DFT results

PET-MAD-S 1.6 (machine-learned potential) gives Ta4VCN4 (space group Cm) a K_0 of 284 GPa.

GGA-PBEsol predicts that YH2F (space group P4/mmm) has a K_0 of 48 GPa.

GFN1-xTB (tight binding) gives Al4P3As (space group P-4m2) a K_0 of 70 GPa.

PBEsol+D3(BJ) predicts that zinc blende ZnS has a K_0 of 84 GPa. Experimentally, it has a bulk modulus of 77.1 GPa.

MACE-MPA-0 (machine-learned potential) predicts that TaCr3Si4 (space group R3) has a K_0 of 185 GPa.

MACE-MPA-0 (machine-learned potential) gives Ga6N5P (space group Cm) a K_0 of 110 GPa.

PET-OMat-S+D3(BJ) (machine-learned potential) gives AsTaBr8 (space group P2/m) a K_0 of 15 GPa.

PBE+D3(BJ) predicts that TiS2 (titanium disulfide) (space group P-3m1) has a K_0 of 46 GPa. In experiments on it, the bulk modulus is 45.9 GPa.

PET-OMAD-S (machine-learned potential) predicts that TiNbN2 (space group P-6m2) has a K_0 of 273 GPa.

PET-OMat-S (machine-learned potential) gives Ge7C5 (space group R3) a K_0 of 122 GPa.

MACE-MPA-0 (machine-learned potential) predicts that cubic antiperovskite Ca3NP has a K_0 of 69 GPa.

PET-OMat-S (machine-learned potential) predicts that Mn2STe (space group R-3m) (remark: not the ground state) has a K_0 of 51 GPa.

CHGNet 0.3.0+D3(BJ) (machine-learned potential) predicts that Li2TaSbO6 (space group R3) has a K_0 of 67 GPa.

PET-MAD-S 1.6 (machine-learned potential) gives NbV3C2N2 (space group Pmm2) a K_0 of 280 GPa.

SevenNet-l3i5 (machine-learned potential) gives Ge2BiSbTe5 (space group P1) (P1 ordering, 67% unlike pairs) a K_0 of 23 GPa.

r²SCAN+D3(BJ)-ATM gives rutile germanium dioxide a K_0 of 256 GPa. In experiments on GeO2 (P42/mnm), the bulk modulus is 247 GPa (powder, diamond-anvil X-ray diffraction).

CHGNet 0.3.0 (machine-learned potential) predicts that RuGe (space group Pm-3m) (in the unit cell of RuSi) has a K_0 of 419 GPa.

PET-OMat-S (machine-learned potential) gives Li3As (space group P63/mmc) a K_0 of 35 GPa.

vdW-DF2 gives Cs2NaYCl6 (space group Fm-3m) a K_0 of 24 GPa.

MACE-MPA-0 (machine-learned potential) predicts that Mg3Cd5O8 (space group P3m1) has a K_0 of 92 GPa.

PET-MAD-S 1.6 (machine-learned potential) predicts that InAl2Sb3 (space group P3m1) has a K_0 of 48 GPa.

SevenNet-l3i5 (machine-learned potential) predicts that Pb6HgZnTe8 (space group P2/m) has a K_0 of 21 GPa.

PET-OMAD-S (machine-learned potential) predicts that KC (space group I4_1/acd) has a K_0 of 20 GPa.

SevenNet-0 (machine-learned potential) gives CoCuMo2 (space group P4/mmm) a K_0 of 304 GPa.

GGA-PBE predicts that SrMgTe4 (space group P21/c) has a K_0 of 31 GPa.

MACE-MPA-0 (machine-learned potential) gives NaLiAl2O4 (space group Pc) a K_0 of 71 GPa.

SevenNet-0+D3(BJ) (machine-learned potential) gives PbZrO2I2 (space group P4mm) a K_0 of 42 GPa.

DFT-LDA predicts that rock-salt tin telluride has a K_0 of 49 GPa. When it is measured, the bulk modulus is 43.5 GPa (cubic, 300 K).

MACE-MPA-0 (machine-learned potential) predicts that Mg7Hf (space group Fm-3m) has a K_0 of 43 GPa.

MACE-MPA-0+D3(BJ) (machine-learned potential) gives Sc7AlN8 (space group Fmm2) a K_0 of 171 GPa.

PET-OMat-S (machine-learned potential) predicts that ZnSnN2 (space group P-4m2) has a K_0 of 133 GPa.

MACE-MPA-0 (machine-learned potential) predicts that MgCdZn2O4 (space group I4/mmm) has a K_0 of 147 GPa.